Computed values

Task: estimate the PBE+D3(BJ) result for RbLuAsI (space group R3m) (remark: without LO-TO splitting).
Answer: ω_max(Γ) 171 cm^-1

Q: What does DFT (PBEsol) give for PbSi3C4 (space group P3m1) (remark: without LO-TO splitting)?
A: The ω_max(Γ) is 903 cm^-1.

Q: What does SevenNet-l3i5 (machine-learned potential) give for CPb9 (space group I-4) (remark: doubtful: it relaxed to a cell whose proportions differ from the given one's by over 8%; without LO-TO splitting)?
A: The ω_max(Γ) is 400 cm^-1.

Task: estimate the MACE-MPA-0 (machine-learned potential) result for ScTaO4 (scandium orthotantalate) (space group Cmmm) (remark: without LO-TO splitting).
Answer: ω_max(Γ) 774 cm^-1

Task: estimate the DFT (PBE) result for Cd2SSe (space group P4/mmm) (remark: without LO-TO splitting).
Answer: ω_max(Γ) 184 cm^-1

Task: estimate the PET-OMAD-S (machine-learned potential) result for Ga4PAs2Sb (space group I-42m) (on the lattice of In4PAs2Sb) (remark: without LO-TO splitting).
Answer: ω_max(Γ) 251 cm^-1

In experiments on ZnO (P63mc), the highest zone-centre phonon is 552 cm⁻¹ (the silent B1 mode, at 10 K, by inelastic neutron scattering, on a single crystal).
Q: What does DFT (PBEsol) give for ZnO (space group F-43m) (remark: without LO-TO splitting)?
A: The ω_max(Γ) is 385 cm^-1.

Q: What does DFT (PBE) give for SnSi5 (space group Amm2) (remark: without LO-TO splitting)?
A: The ω_max(Γ) is 485 cm^-1.

Q: What does DFT (PBEsol) give for TiTaRu2 (space group P4/mmm) (remark: without LO-TO splitting)?
A: The ω_max(Γ) is 278 cm^-1.

Task: estimate the DFT (PBE) result for a two-dimensional (2D) nanosheet of Bi2Te2S (+3.6% uniaxial strain along the shortest lattice vector) (remark: without LO-TO splitting).
Answer: ω_max(Γ) 212 cm^-1

Task: estimate the SevenNet-l3i5 (machine-learned potential) result for MgAlSi (space group P4/nmm) (remark: without LO-TO splitting).
Answer: ω_max(Γ) 231 cm^-1

Q: What does DFT (PBEsol) give for orthorhombic magnesium germanium nitride (remark: without LO-TO splitting)?
A: The ω_max(Γ) is 772 cm^-1.

Q: What does PET-OMat-S (machine-learned potential) give for Zn4SnSiO8 (space group I-4) (-1% (110) biaxial strain) (remark: without LO-TO splitting)?
A: The ω_max(Γ) is 837 cm^-1.

Q: What does MACE-MPA-0 (machine-learned potential) give for B2 MgY (space group Pm-3m) (remark: without LO-TO splitting)?
A: The ω_max(Γ) is 209 cm^-1.

Q: What does DFT (PBEsol) give for GaAlN2 (space group P3m1) (+1% (0001) biaxial strain) (remark: without LO-TO splitting)?
A: The ω_max(Γ) is 692 cm^-1.

Q: What does SevenNet-0 (machine-learned potential) give for Gd2Au2GaSb (space group P-6m2) (remark: without LO-TO splitting)?
A: The ω_max(Γ) is 179 cm^-1.

Q: What does DFT (PBE) give for BeLa2P2Te (space group P-6m2) (remark: without LO-TO splitting)?
A: The ω_max(Γ) is 890 cm^-1.

Q: What does DFT (r2SCAN) give for Cu3Au-type Pt3Sn (under 2.5 GPa) (remark: without LO-TO splitting)?
A: The ω_max(Γ) is 177 cm^-1.

Task: estimate the MACE-MPA-0 (machine-learned potential) result for a two-dimensional (2D) nanosheet of BiInSe3 (under an in-plane biaxial strain of +1.5%) (remark: without LO-TO splitting).
Answer: ω_max(Γ) 212 cm^-1

Task: estimate the DFT (PBEsol) result for Cd2ZnTe3 (space group Imm2) (uniaxial ε_[001] = +1.5%, ε⊥ = 0) (remark: without LO-TO splitting).
Answer: ω_max(Γ) 171 cm^-1

Q: What does DFT (PBEsol) give for TaSbO5 (space group Cmmm) (remark: without LO-TO splitting)?
A: The ω_max(Γ) is 1025 cm^-1.

Task: estimate the PBE+D4 result for BAlAsBi (space group P3m1) (remark: without LO-TO splitting).
Answer: ω_max(Γ) 589 cm^-1

Q: What does PET-OMat-S (machine-learned potential) give for TiTaAg2 (space group P4/mmm) (remark: without LO-TO splitting)?
A: The ω_max(Γ) is 205 cm^-1.

Task: estimate the DFT-LDA result for Zn3SeTe2 (space group P3m1) (remark: without LO-TO splitting).
Answer: ω_max(Γ) 225 cm^-1

Q: What does DFT (PBE) give for HfZrCN (space group P4/mmm) (remark: without LO-TO splitting)?
A: The ω_max(Γ) is 538 cm^-1.

Q: What does PET-OMat-S (machine-learned potential) give for GaAlNP (space group P3m1) (remark: without LO-TO splitting)?
A: The ω_max(Γ) is 644 cm^-1.

Task: estimate the EAM (force field) result for Pt5AgCu3Al3 (space group P2/m) (remark: doubtful: it relaxed to a cell whose proportions differ from the given one's by over 8%; without LO-TO splitting).
Answer: ω_max(Γ) 299 cm^-1

Experimentally, FeNbO4 (monoclinic, P2/c) has a highest zone-centre phonon of 818 cm⁻¹ (Ag, highest Raman-active mode, Raman spectroscopy).
Q: What does MACE-MPA-0 (machine-learned potential) give for FeNbO4 (ferric niobate) (space group Cmmm) (remark: not the ground state; without LO-TO splitting)?
A: The ω_max(Γ) is 741 cm^-1.

Q: What does SevenNet-0 (machine-learned potential) give for Sc2PbHfO6 (space group P4/mmm) (remark: without LO-TO splitting)?
A: The ω_max(Γ) is 849 cm^-1.

In experiments on unstrained BaTiO3 (tetragonal perovskite, P4mm), the highest zone-centre phonon is 520 cm⁻¹ (powder, 300 K, Raman spectroscopy).
Task: estimate the DFT (r2SCAN) result for tetragonal barium metatitanate (space group P4mm) (ε_[100] = -2%, uniaxial) (remark: without LO-TO splitting).
Answer: ω_max(Γ) 571 cm^-1

Task: estimate the MACE-MPA-0 (machine-learned potential) result for HfCo3P2 (space group P6/mmm) (remark: without LO-TO splitting).
Answer: ω_max(Γ) 364 cm^-1

Q: What does SevenNet-l3i5 (machine-learned potential) give for Cu3CSe (space group Pmmm) (remark: without LO-TO splitting)?
A: The ω_max(Γ) is 634 cm^-1.